First-principles data

We ran SCAN on corundum-type V2O3 (R-3c) and found that its ΔEf is -2.7 eV per atom. As measured, it has a formation enthalpy of -1213 kJ/mol, or -2.514 eV/atom (298 K).
When Li2Ba2SrCaSi2N6 (Cc) is calculated with r2SCAN, the calculated density is 4.26 g/cm^3 and the energy of cohesion is 4.61 eV per atom.
We ran r2SCAN on C15b Laves phase MgCu4Sn and found that its magnetic moment is 0.0 μB per atom.
We ran r2SCAN on a neutral Co monovacancy (VCo) in TiMn2Co4Sb3 (P3m1) (Co-rich growth conditions) and found that its ΔEf is 0.1 eV.
We ran r2SCAN on LiPr4CuO8 (Cmmm) (remark: 4f levels left out) and found that its theoretical band-gap energy is 0.6 eV.
We ran revTPSS on Ni3B (Pnma) and found that its atomic volume is 9 Å3/atom. As measured, it has a volume of 9.48 Å³/atom (293 K, diffraction).
When GdAg4Cu4In3Ga4Se16 (P-4) is calculated with r2SCAN+rVV10, the calculated density is 5.75 g/cm^3, the energy above the convex hull of competing phases is 42 meV per atom and the energy of cohesion is 3.61 eV per atom.
We ran r2SCAN+U on GeMo7Si16O48 (P2) and found that its ΔEf is -2.7 eV per atom.
When a (0001) slab of CoNi4Cu11 (R3m) is calculated with RPBE (remark: on the second side of (0001), next to Cu), the Ea(H2(g) dissociative adsorption, RPBE) is 0.62 eV, the transition-state energy ETS for dissociative adsorption of H2 with the RPBE functional is 0.62 eV and the final-state energy EFS for H2 dissociation (adjacent fragments, RPBE) is 0.08 eV.
When Cs2Sb3As3Te (P-1) is calculated with r2SCAN+rVV10, the atomic volume is 39 Å3/atom.
When LaAu5 (P6/mmm) is calculated with r2SCAN, the average vacancy-set energy is 0.51 eV.
We ran r2SCAN on a (110) slab of Fe4Pd4B (I4/mmm) and found that its surface energy γ is 1.7 J/m².
We ran r2SCAN on CsCu4P2 (R-3m) and found that its calculated density is 5.90 g/cm^3, its energy above the convex hull of competing phases is 12 meV per atom, its energy of cohesion is 3.53 eV per atom and its density of states at the Fermi level is 0.24 per eV per atom.
When a (001) slab of TiOF2·2H2O (P21) is calculated with r2SCAN+rVV10, the ionization potential (semilocal DFT) is 6.94 eV and the depth of the conduction band minimum below the vacuum level in semilocal DFT is 3.38 eV.
We ran r2SCAN on Re2Mn4Fe8Si4Bi5 (Cmmm) and found that its shear elastic modulus is 32 GPa and its elastic modulus is 85 GPa.
When Ba2Sr2AuBi2 (R-3m) is calculated with r2SCAN+rVV10, the ΔEf is -1.0 eV per atom.